DFT results

SnSi$_{4}$C$_{5}$ (R3m), [0001] axis strained uniaxially by +0.8% | PBE | mean electron effective mass 0.34 m_e
stannite Cu2CdSnS4 (I-42m), -2.4% biaxial strain in the (001) plane | PBEsol | volume 20.4 Å³/atom
Ga$_{3}$AlAs$_{4}$ (Amm2), at 4 GPa | HSE03 | computed smallest direct gap 1.492 eV; vs lab value: Ga0.75Al0.25As (alloy, F-43m): band gap 1.81 eV (film, 300 K, direct, reflectivity)
CoAl$_{3}$ (Pm-3m) | LDA | density of states within about 0.2 eV of the Fermi level 0.379 states/eV per atom | mean Fermi velocity 5.530 10⁵ m/s
GeSi$_{4}$C (Cm) | PBE (remark: doubtful: it includes the strain energy of another functional's geometry) | formation energy 0.21 eV/atom
K2CaH2Br2 (P4/mmm) | MACE-MPA-0+D3(BJ) (machine-learned potential) | lowest optical phonon at the zone centre (negative if imaginary) 41.60 cm⁻¹
Cd$_{2}$ZnS$_{2}$Se (I-4m2) | LDA (remark: without LO-TO splitting) | highest zone-center phonon frequency 310 cm-1
hexagonal Ni$_{2}$In, at 6 GPa | PBE | lattice constant a 4.266 Å | lattice constant c 5.179 Å | density 9.450 g/cm³ | mean distance to the nearest neighbour 2.505 Å; vs lab value: Ni2In (P63/mmc) at ambient pressure: a = 4.189, c = 5.123 Å
CrFeBr$_{6}$, 2D form | HSE06 (remark: not the ground state; doubtful) | largest spin moment on one atom 4.013 μB
BaSrHf2O6 (Imm2) | r2SCAN | longest distance from Ba to its first shell of neighbours 3.175 Å
Cu$_{3}$Rh (R-3m) | MACE-MPA-0 (machine-learned potential) | lowest optical phonon at the zone centre (negative if imaginary) 77.00 cm⁻¹
HfZr$_{2}$N$_{3}$ (P-6m2) | SCAN (remark: doubtful: it includes the strain energy of another functional's geometry) | formation energy -1.95 eV/atom
Ti$_{4}$CrAlN$_{2}$ (P-6m2), +1% strain along the [0001] axis, no transverse cell relaxation | r2SCAN | net magnetic moment 0.36 μB/atom
PtNi4 (R-3m), +1% biaxial strain in the (0001) plane | PBE | strain normal to the (0001) plane -0.674 %
HfZr5Ti4Si6 (Amm2) | PBE | lattice constant a 5.324 Å | lattice constant b 13.48 Å | lattice constant c 7.804 Å | density 5.899 g/cm³ | mean distance to the nearest neighbour 2.700 Å
PdAs$_{2}$O$_{6}$ (P-31m) | PET-OMat-S (machine-learned potential) | shear modulus (Hill average) 62.19 GPa | Young's modulus (Hill average) 161.5 GPa | elastic constant C11 299.5 GPa | elastic constant C12 130.7 GPa | elastic constant C13 66.03 GPa | elastic constant C33 160.3 GPa
Co$_{5}$Cu (P-6m2), biaxially strained by -3% in the (0001) plane | PBE | volume 10.6 Å³/atom
In$_{4}$PAs$_{2}$Sb (Pm) | PET-MAD-S 1.6 (machine-learned potential) | shear modulus (Hill average) 24.48 GPa | Young's modulus (Hill average) 63.84 GPa | Poisson's ratio (Hill average) 0.304 | Vickers hardness (empirical estimate) 3.697 GPa | longitudinal speed of sound in a polycrystal 4.004 km/s | transverse speed of sound in a polycrystal 2.126 km/s
Ta$_{3}$Al$_{5}$ (Pmmm) | r2SCAN | volume 16.1 Å³/atom
NaBr (Fm-3m), keeping the NaCl lattice | PBEsol+SOC | hole mass (harmonic mean over directions) 0.767 m_e
Sb$_{2}$Se$_{3}$ (Immm) | r2SCAN | computed band gap 0.00 eV; vs lab value: Sb2Se3 (orthorhombic, Pnma): band gap 1.2 eV (0 K, approximate)
Fe3Co3Pb2C2 (Pmmm), +1.5% biaxial strain in the (100) plane | PBEsol | lattice constant a 3.809 Å | lattice constant b 3.922 Å | lattice constant c 7.850 Å | density 11.08 g/cm³ | mean distance to the nearest neighbour 2.091 Å | shortest distance from Fe to its first shell of neighbours 1.905 Å
NaBiS$_{2}$ (R-3m) | r2SCAN (remark: doubtful: it includes the strain energy of another functional's geometry) | formation energy -0.89 eV/atom
otavite (CdCO$_{3}$), biaxially strained by -1.5% in the (10-10) plane | PET-OMAD-S (machine-learned potential) | volume 11.3 Å³/atom; vs lab value: unstrained CdCO3 (R-3c): volume 11.39 Å³/atom (diffraction)
MnFePd$_{3}$Ni$_{3}$ (Pmm2), [001] axis strained uniaxially by +0.8% | PBEsol | net magnetic moment 1.20 μB/atom
Fe$_{15}$Co (Pm-3m) | r2SCAN | net magnetic moment 2.50 μB/atom
t-ZrO$_{2}$, +3% strain along the [001] axis, no transverse cell relaxation | rigid-ion Morse (force field) (remark: doubtful: this method may have relaxed the cell to another structure than the given one) | lowest optical phonon at the zone centre (negative if imaginary) 394.5 cm⁻¹
Sr$_{2}$BiNbSe$_{6}$ (P4/mmm) | PBE | volume 30.5 Å³/atom
Pt6Ge2Si (P-6) | r2SCAN | density of states within about 0.2 eV of the Fermi level 0.193 states/eV per atom
ScTaO$_{4}$ (Cmmm), -3% (100) biaxial strain, out-of-plane dimension fixed | PBEsol | lowest optical phonon at the zone centre (negative if imaginary) 58.17 cm⁻¹ | mean electronic relative permittivity 5.386
YScO$_{3}$ (P2/m) | LAK | computed smallest direct gap 4.604 eV
LiLu4AlSe8 (F-43m) | PBEsol | formation energy -1.58 eV/atom